Calculated properties

Q: What does rigid-ion Morse (force field) give for ordered Sn₀.₅Ge₀.₂₅Si₀.₂₅O₂ in No. 35 ((001)-plane biaxial strain: +1%)?
A: The V/N is 10.5 A^3/atom.

Task: estimate the LDA result for ordered GaSb₀.₂As₀.₈ in No. 160.
Answer: V/N 23.7 A^3/atom

Q: What does PET-OMat-S+D3(BJ) (machine-learned potential) give for ordered Cd₀.₇₅Zn₀.₂₅S₀.₇₅Se₀.₂₅ in No. 160 ((10-10)-plane biaxial strain: +0.8%) (remark: without LO-TO splitting)?
A: The highest-frequency Γ mode without LO–TO splitting is 284 cm-1.

Task: estimate the PBEsol result for TiMo2 in Fmmm (+1% biaxial strain in the (010) plane).
Answer: calculated band gap Eg 0.00 eV

Task: estimate the PBEsol+U result for NiAlF5 in C2/m (+0.8% biaxial strain in the (001) plane).
Answer: magnetic moment per atom 0.00 μB/atom

Q: What does rigid-ion Morse (force field) give for ordered SrZr₀.₅Ti₀.₅O₃ in No. 87 ((110) plane strained biaxially by +3%, remaining dimensions unchanged)?
A: The energy difference ΔE with respect to the unstrained lattice is 25.73 meV per atom and the ⟨σ∥⟩ (tension positive) is 9.556 GPa.

Q: What does PBE give for Cd₃S₂Se in No. 156 ((0001)-plane biaxial strain: -2%) (remark: without LO-TO splitting)?
A: The highest-frequency Γ mode without LO–TO splitting is 285 cm-1.

Q: What does PBE+D3(BJ) give for HfSSe in No. 10?
A: The incompressibility is 38 GPa.

Q: What does PET-OMat-S+D3(BJ) (machine-learned potential) give for a two-dimensional (2D) nanosheet of GaTe (biaxial in-plane strain ε = +1.6%)?
A: The energy difference ΔE with respect to the unstrained lattice is 4.168 meV per atom and the average in-plane stress (tensile positive) is 1.110 N/m.

Task: estimate the r2SCAN+rVV10 result for ordered W₀.₇₅Mo₀.₂₅Se₁.₂₅Te₀.₇₅ in No. 156 (remark: doubtful: it includes the strain energy of another functional's geometry).
Answer: formation enthalpy -0.41 eV atom⁻¹

Q: What does PBEsol give for RhCo₇ in No. 12?
A: The min. Co–1NN distance is 2.411 angstrom and the longest Co bond length in the first coordination shell is 2.573 angstrom.

Task: estimate the PBEsol result for TiNb7N8 in Pmmm.
Answer: formation enthalpy -1.31 eV atom⁻¹

Q: What does PBE give for a two-dimensional (2D) nanosheet of SnSb₂S₂Te₂ (biaxial in-plane strain ε = +1%) (remark: doubtful)?
A: The ionization energy is 4.60 eV.

Q: What does PBEsol give for Nb2AlNi in Pmm2 (at 8 GPa)?
A: The density of states at the Fermi level is 0.951 states/eV per atom and the avg. Fermi velocity vF is 2.603 10⁵ m/s.

Task: estimate the PBEsol result for a sheet of Bi2P2SeS3Te2.
Answer: calculated band gap Eg 0.42 eV

Task: estimate the r2SCAN result for ordered Cd₀.₅Hg₀.₅SnS₂ in No. 156.
Answer: V/N 26.8 A^3/atom

Task: estimate the PET-MAD-S 1.6 (machine-learned potential) result for AgAlW₂O₈ in No. 15.
Answer: incompressibility 138 GPa

Q: What does r2SCAN give for Ba₃LaPb₂ in No. 71?
A: The V/N is 43.7 A^3/atom.

Q: What does PBE give for Ga7P4Sb3 in Cm (+1.5% biaxial strain in the (001) plane)?
A: The energy difference ΔE with respect to the unstrained lattice is 3.721 meV per atom and the ⟨σ∥⟩ (tension positive) is 1.680 GPa.

Q: What does PBE+U give for Cd₃Ni₃B₄O₁₂ in No. 146?
A: The magnetic moment per atom is 0.09 μB/atom.

Q: What does PET-OMAD-S (machine-learned potential) give for IrCu in No. 166?
A: The isotropic shear modulus μ (Hill approximation) is 111.0 GPa, the Young's modulus (Voigt–Reuss–Hill average) is 291.4 GPa, the energy relative to the P-1 phase is -372.8 meV per atom, the Poisson's ratio (Hill) is 0.312, the isotropic aggregate VP is 4.977 km/s and the polycrystalline shear wave velocity is 2.600 km/s.

Task: estimate the PBEsol result for AlWMo₂ in No. 10 ((100)-plane biaxial strain: +1.6%).
Answer: density of states within about 0.2 eV of the Fermi energy 0.688 states/eV per atom, avg. Fermi velocity vF 4.121 10⁵ m/s, energy difference ΔE with respect to the unstrained lattice 9.954 meV per atom and ⟨σ∥⟩ (tension positive) 6.687 GPa

Q: What does GFN1-xTB (tight binding) give for a sheet of MoS2 (+1% uniaxial strain along a shortest lattice vector)?
A: The lowest zone-center optical phonon frequency (negative if imaginary) is 238.7 cm-1.

Task: estimate the r2SCAN result for K₂S₂O₄ClF in No. 6 (remark: doubtful).
Answer: directional harmonic mean hole mass ⟨1/mh*⟩⁻¹ 0.659 mₑ

Q: What does LDA give for CuAu-ordered GaAlAs2 in P-4m2?
A: The calculated band gap Eg is 1.00 eV.

Task: estimate the PET-MAD-S 1.6 (machine-learned potential) result for W2V3C5 in I-4m2.
Answer: formation enthalpy 0.14 eV atom⁻¹

Q: What does PBE give for NdHoFeSi₂ in No. 12?
A: The formation enthalpy is -0.65 eV atom⁻¹.

Q: What does PBEsol give for ordered Ge₀.₅Si₀.₅O₂ in No. 216 (remark: doubtful)?
A: The directional harmonic mean hole mass ⟨1/mh*⟩⁻¹ is 1.706 mₑ.

Q: What does PBEsol give for Sr₂FeO₃Cl in No. 129 (+3% uniaxial deformation along [110])?
A: The V/N is 15.6 A^3/atom.
Experiment gives unstrained Sr2FeO3Cl (P4/nmm) a volume of 15.72 Å³/atom (diffraction).

Q: What does rigid-ion Morse (force field) give for ordered Mg₀.₅Zn₀.₅O in No. 123 ((001)-plane biaxial strain: +0.75%)?
A: The energy difference ΔE with respect to the unstrained lattice is 1.077 meV per atom and the ⟨σ∥⟩ (tension positive) is 2.397 GPa.

Task: estimate the AM05 result for Sc2Si3N4O3 in P-421m.
Answer: directional harmonic mean hole mass ⟨1/mh*⟩⁻¹ 1.886 mₑ

Task: estimate the PBEsol result for In4AlN5 in R3m.
Answer: V/N 14.8 A^3/atom